Calculated properties

rMS-RPBEl run on hexagonal La6AlSb2(10-10) surface [P-62m], 22.0 Å thick film finished: work function = 2.6 eV
TM run on monoclinic Ag2Al [Cm], neutral Al vacancy defect (site 1 of 2), cell size N_atoms = 36 finished: density of states within about 0.4 eV of the Fermi level = 0.294 states/eV per atom
DFT-PBEsol run on Ba2AgSi, (11-20) thin film, approximately 9 Å thick, indexed in the ordered unit cell, with Zn on the outermost Ag sites finished: work function = 2.6 eV
LDA+SOC run on monoclinic PbSnSSe [P2/m], neutral Se on the Sn site (next to 4 S and 2 Se), supercell size: 32 atoms, reference: pure elements (remark: doubtful: it includes the strain energy of another functional's geometry) finished: formation energy = 2.3 eV
GW (G0W0 from r2SCAN) run on cubic MgO2 [Pa-3] finished: computed widest gap near the Fermi level = 7.958 eV, computed gap between filled and empty levels = 7.958 eV; vs measured: MgO2 (Pa-3): optical gap 4.41 eV (nanostructure, UV-Vis absorption)
DFT-PBEsol run on Mn5FeCo6 [Cmmm], neutral Co vacancy (next to 2 Fe and 6 Mn), 36-atom cell, from the pure elements finished: formation energy = 2.0 eV
PET-OMat-S (machine-learned potential) run on orthorhombic Pb6Te3Se2S [Pmm2] finished: volume = 32 Å³ per atom
DFT-PBEsol run on hexagonal MgRu6As4 [P-6m2], substitutional Au on the Ru site (4-fold site), 1 of 18 replaced finished: density of states within about 0.4 eV of the Fermi level = 0.587 states/eV per atom